Calculated properties

crystal  space group  system  experiment  theory  remark  result
InSbSnS  R3m  (11-20) surface, 4.8 Å film  -  PBEsol  -  electron affinity 3.91 eV
ordered MoSe$_{1.5}$Te$_{0.5}$  No. 160  neutral Mo-on-Te antisite, simulation box of 24 atoms  MoSe1.5Te0.5 (alloy, P63/mmc): optical gap = 1.42 eV (1 layer, photoluminescence peak)  HSE06  -  theoretical widest gap near the Fermi level 0.478 eV; theoretical gap between filled and empty levels 0.478 eV; net spin moment of the cell 2 μB; largest spin moment on one atom 2.063 μB
HfZrSbAs  No. 186  neutral vacant Sb site, simulation box of 32 atoms  -  r2SCAN  -  density of states within about 0.4 eV of the Fermi level 0.390 states/eV per atom
CdAs$_{2}$ (cadmium diarsenide)  No. 92  (001) slab, 20.6 Å slab  -  r2SCAN  -  surface energy 0.35 J/m2
Sc$_{3}$Co$_{2}$Al$_{4}$  No. 174  Sn atom occupying an Al lattice site (8-fold site), 1/12 substitution  -  r²SCAN+rVV10  doubtful  density of states within about 0.4 eV of the Fermi level 0.474 states/eV per atom; spin polarisation near the Fermi level -12.30 %; net spin moment of the cell 0.511 μB; largest spin moment on one atom 0.923 μB
Ca$_{2}$PdCuP$_{2}$  No. 187  neutral vacant Ca site, relative to the pure elements, supercell of 24 atoms  -  HSE06  doubtful: it includes the strain energy of another functional's geometry  defect formation energy 4.44 eV
CsScS$_{2}$  No. 194  -  -  DD-RSH-CAM  -  theoretical widest gap near the Fermi level 3.323 eV; theoretical gap between filled and empty levels 3.323 eV
KScSe$_{2}$ (11$\bar{2}$0) surface  No. 166  3.9 Å slab  -  r²SCAN+rVV10  -  ionization energy 5.40 eV
BaSbSe$_{2}$F  No. 14  2D sheet, 2 monolayers  -  HSE06+D3  -  cleavage energy 0.24 J/m2
InGa$_{2}$AlSb$_{4}$  No. 115  neutral vacant Ga site, relative to the pure elements, supercell of 32 atoms  -  r2SCAN  -  defect formation energy 2.49 eV
Ca$_{5}$RhPd$_{4}$ (110) surface  No. 123  9.9 Å slab  -  r²SCAN+rVV10  -  surface energy 1.04 J/m2
Ba$_{2}$SnPb$_{3}$Te$_{6}$  No. 8  -  -  HSE06  doubtful: it includes the strain energy of another functional's geometry  energy of mixing from BaPb2Te3 and BaSn2Te3 in the P-3m1 structure 0.798 meV/atom
SrYPb$_{6}$  No. 225  Ga atom occupying a Pb lattice site, 1/24 substitution  -  r2SCAN  -  lattice constant a 9.817 Å; mean distance from the doped site to its 12 nearest neighbours 3.410 Å; change in volume per atom -1.105 %
CaMg$_{6}$Y  No. 123  neutral Y-on-Ca antisite, simulation box of 32 atoms  -  HSE06  -  density of states within about 0.4 eV of the Fermi level 0.586 states/eV per atom
WAs2  Cmc21  (110) surface, 12.6 Å film  -  LDA  -  work function 3.97 eV
GdVO$_{3}$ (100) surface  No. 62  8.4 Å slab  -  PBEsol  not the ground state  surface energy 1.40 J/m2